DFT results

formula & space group & system & theory & remark & atomic volume [Å^3/atom] & experiment \\
\hline
HfMoN2 & No. 187 & - & DFT (PBE) & - & 11.1 & - \\
Heusler AuCuZn2 & Fm-3m & - & DFT (PBE) & - & 14.6 & volume = 14.38 Å³/atom (diffraction) \\
Ca3Ga8 & Immm & - & PET-OMat-S (machine-learned potential) & - & 22.2 & - \\
PtNiAl3 & P3m1 & +3% biaxial strain in the (0001) plane & MACE-MPA-0 (machine-learned potential) & - & 15.8 & - \\
L12 Fe3Pd & No. 221 & - & DFT-LDA & doubtful & 11.3 & volume = 13.91 Å³/atom (diffraction) \\
Sr2ZrNbO6 & P4/mmm & at 3 GPa & PET-MAD-S 1.6 (machine-learned potential) & - & 13.5 & - \\
Na4Mn2O5 & No. 70 & - & PBE+U & - & 12.6 & volume = 12.05 Å³/atom (diffraction) \\
3C-SiC & - & under biaxial strain of +1% in the (111) plane & PET-OMat-S (machine-learned potential) & - & 10.7 & unstrained SiC (F-43m): volume = 10.35 Å³/atom (diffraction) \\